First-principles data

PET-MAD-S 1.6 (machine-learned potential) gives ordered W0.5Mo0.5Se3 (space group P4/mmm, no. 123) a bulk modulus K of 76 GPa.

MACE-MPA-0 (machine-learned potential) predicts that Zn2SbTaAs4 (space group Pmm2) has a bulk modulus K of 63 GPa.

MACE-MPA-0 (machine-learned potential) predicts that C2Hf2NZr (space group P3m1, no. 156) has a bulk modulus K of 272 GPa.

PET-OMAD-S (machine-learned potential) predicts that AsHMg2 (space group P4/mmm, no. 123) has a bulk modulus K of 57 GPa.

PBEsol gives L12 Ni3Ti (space group Pm-3m, no. 221) a bulk modulus K of 214 GPa.

SevenNet-l3i5+D3(BJ) (machine-learned potential) gives ordered ZrS1.5Se0.5 (space group P3m1, no. 156) a bulk modulus K of 39 GPa.

SevenNet-0 (machine-learned potential) gives HfN2W (space group P3m1, no. 156) a bulk modulus K of 336 GPa.

PBE predicts that ordered Hf0.25Zr0.75O2 (space group Pmm2, no. 25) has a bulk modulus K of 167 GPa.

SevenNet-l3i5+D3(BJ) (machine-learned potential) predicts that Al2O6SnZn (space group P-3m1, no. 164) has a bulk modulus K of 106 GPa.

Experimentally, CdS (P63mc) has a bulk modulus of 59 GPa (hexagonal, polycrystal, 293 K). SevenNet-0 (machine-learned potential) gives wurtzite CdS (space group P63mc) a bulk modulus K of 52 GPa.

PET-OMat-S+D3(BJ) (machine-learned potential) predicts that SbScSe2Te (space group R3m, no. 160) has a bulk modulus K of 46 GPa.

PET-OMat-S (machine-learned potential) gives CrP2V (space group P-3m1, no. 164) a bulk modulus K of 176 GPa.

LDA gives WSe3 (space group P6/mmm) a bulk modulus K of 63 GPa.

SevenNet-0 (machine-learned potential) gives AlAsGaSb (space group P3m1, no. 156) a bulk modulus K of 51 GPa.

SevenNet-0 (machine-learned potential) predicts that Nb2Se5 (space group I4/mmm) has a bulk modulus K of 50 GPa.

EAM (force field) predicts that WNi2Al (space group Fm-3m) has a bulk modulus K of 151 GPa.

PBE+U predicts that cubic zinc fluorozirconate has a bulk modulus K of 90 GPa.

As measured, NbN (hexagonal epsilon-NbN, P63/mmc) has a bulk modulus of 373.3 GPa (ceramic, 300 K, ultrasonic interferometry). PBEsol predicts that NbN (niobium(III) nitride) (space group I41md, no. 109) has a bulk modulus K of 339 GPa.

CHGNet 0.3.0 (machine-learned potential) gives MoO9Te2 (space group Cmmm, no. 65) a bulk modulus K of 116 GPa.

SevenNet-0 (machine-learned potential) gives TaNbN2 (space group P3m1) a bulk modulus K of 209 GPa.

In the lab, unstrained GaSb (zincblende, F-43m) shows a bulk modulus of 56.3 GPa. PBEsol predicts that GaSb (gallium(III) antimonide) (space group P63mc, no. 186) (lattice parameters set to InSb values) has a bulk modulus K of 17 GPa.

PET-OMAD-S+D3(BJ) (machine-learned potential) predicts that In4SeS3 (space group P3m1) has a bulk modulus K of 38 GPa.

In the lab, CoSi2 (Fm-3m) shows a bulk modulus of 158 GPa (298 K, 660 A film on Si(100), from fitted C11 and C12, Brillouin scattering). PBEsol predicts that fluorite-type cobalt disilicide has a bulk modulus K of 195 GPa.

PET-MAD-S 1.6 (machine-learned potential) gives CdHfMoO6 (space group P312, no. 149) a bulk modulus K of 126 GPa.

PBEsol gives Al4AsP2Sb (space group Cm, no. 8) (lattice parameters set to Ga4P2AsSb values) a bulk modulus K of 77 GPa.

r2SCAN predicts that zinc-blende Si0.5Ge0.5 has a bulk modulus K of 86 GPa.

LDA predicts that AuNa3 (space group Fm-3m, no. 225) has a bulk modulus K of 29 GPa.

PBE gives ordered Ta0.5Nb0.5C (space group P-6m2, no. 187) a bulk modulus K of 281 GPa.

SevenNet-l3i5 (machine-learned potential) predicts that PbS3SeSn3 (space group Imma, no. 74) has a bulk modulus K of 53 GPa.

Experimentally, Au (Fm-3m) has a bulk modulus of 171 GPa. PBE gives Au (gold) (space group Fm-3m, no. 225) a bulk modulus K of 140 GPa.

PBE gives ordered PbGe0.5Sn0.5 (space group R3m, no. 160) a bulk modulus K of 33 GPa.

PET-OMat-S (machine-learned potential) gives InLiPbPt (space group F-43m, no. 216) a bulk modulus K of 62 GPa.